DFT results

Task: estimate the DFT (PBEsol) result for Sc2Ge2Se7 (C2/m).
Answer: V/N 26.4 Å³/atom

Task: estimate the optB88-vdW result for C4H10Se (P1) (on the lattice of C4H10S).
Answer: calculated E_gap 3.19 eV

Q: What does HSE06 hybrid DFT give for BaAg2GeSSe3 (Cm)?
A: The formation enthalpy is -0.86 eV/atom.

Task: estimate the PBEsol+DMFT result for CuMn4Pt3 (I4/mmm) (at 15 GPa).
Answer: largest screened d-shell local moment in the paramagnetic phase 3.168 Bohr magnetons and maximum equal-time d-shell moment 3.423 Bohr magnetons

Task: estimate the HSE03 result for HfZr2CrC4 (P1) (Cm order).
Answer: magnetization M 0.26 Bohr magnetons per atom

Q: What does HSE06 hybrid DFT give for LaPdCuZn (R3m) (-1.5% biaxial strain in the (0001) plane, other dimensions held)?
A: The calculated E_gap is 0.00 eV.

Task: estimate the rVV10 result for CI3F (Pnma) (at 6 GPa) (remark: doubtful).
Answer: orientationally averaged effective hole mass (harmonic average) 0.794 m_0

Task: estimate the rVV10 result for C (R-3m) (+1.2% shear strain between [1-100] and [11-20]).
Answer: calculated E_gap 0.00 eV
When unstrained C (phase not stated) is measured, the band gap is 5.48 eV (0 K, indirect).

Q: What does HSE06 hybrid DFT give for Pb5Ge4Si7 (Pm) (+1.8% shear strain between [010] and [001])?
A: The electronic density of states near the Fermi level (within about 0.4 eV) is 0.167 states/eV per atom.

Q: What does rVV10 give for C3H8ClNO4 (P21/c) (at 1 GPa)?
A: The calculated E_gap is 5.77 eV.

Task: estimate the DFT-LDA result for NiPdGe2 (P2_1/m) (at 3 GPa).
Answer: electronic density of states near the Fermi level (within about 0.2 eV) 0.335 states/eV per atom

Q: What does DFT (PBEsol) give for Sr8Te3SeH8 (C2/m)?
A: The formation enthalpy is -1.07 eV/atom.

Task: estimate the HSEsol result for tungsten(IV) selenide (WSe2) (P-6m2).
Answer: calculated E_g^dir 1.932 eV
When WSe2 (2H, P63/mmc) is measured, the smallest direct gap is 1.71 eV (77 K, A exciton transition energy, exciton binding not added).

Task: estimate the DFT (PBEsol) result for NiAu8 (I4/mmm).
Answer: V/N 16.3 Å³/atom

Task: estimate the HISS result for NiLaSi (I4_1md).
Answer: calculated E_gap 0.00 eV
Experimentally, it has a band gap of 0 eV (a metal, no gap).

Task: estimate the r2SCAN meta-GGA result for indium(II) selenide (InSe) (I4/mmm) (+1% biaxial strain in the (001) plane, other dimensions held).
Answer: average nearest-neighbor distance 2.644 Å, shortest Se–X distance (X in the first shell) 2.644 Å and longest Se bond length in the first coordination shell 3.385 Å

Q: What does DFT (PBEsol) give for Mn5WSc4 (P4/mmm)?
A: The electronic density of states near the Fermi level (within about 0.2 eV) is 1.164 states/eV per atom, the spin polarisation of the electronic states near the Fermi level is -44.55 %, the arithmetic mean of the Voigt and Reuss shear moduli is 57.41 GPa, the polycrystalline Young's modulus (Hill) is 147.8 GPa, the second-order elastic constant C11 is 223.8 GPa and the second-order elastic constant C12 is 90.67 GPa.

Task: estimate the rVV10 result for CoRu2Sb (Fm-3m).
Answer: V/N 15.1 Å³/atom

Task: estimate the r2SCAN meta-GGA result for Co2AgSb4 (R-3m).
Answer: formation enthalpy 0.07 eV/atom

Q: What does r2SCAN meta-GGA give for platinum (Pt) (Fm-3m) (-1.2% uniaxial strain along [001])?
A: The density is 21.15 g/cc, the average nearest-neighbor distance is 2.780 Å, the shortest Pt–X distance (X in the first shell) is 2.780 Å, the longest Pt bond length in the first coordination shell is 2.804 Å and the average Poisson strain is 0.535 %.
In the lab, unstrained Pt (Fm-3m) shows a density of 21.4 g/cm³ (at STP).

Q: What does DD-RSH-CAM give for TiHfMgO5 (Cmc2_1) (+2.4% biaxial strain in the (001) plane)?
A: The calculated E_g^dir is 6.450 eV.

Q: What does HSE06 hybrid DFT give for Sn2Si4C5Ge (Pmm2) (at 15 GPa)?
A: The electronic density of states near the Fermi level (within about 0.4 eV) is 0.069 states/eV per atom.

Q: What does HSE06 hybrid DFT give for Cu2LiSbS4 (I-42m)?
A: The calculated E_g^dir is 1.276 eV.

Task: estimate the DD-r²SCANH result for AlB4N5 (I-4) (-3% uniaxial strain along [001]).
Answer: calculated E_g^dir 7.307 eV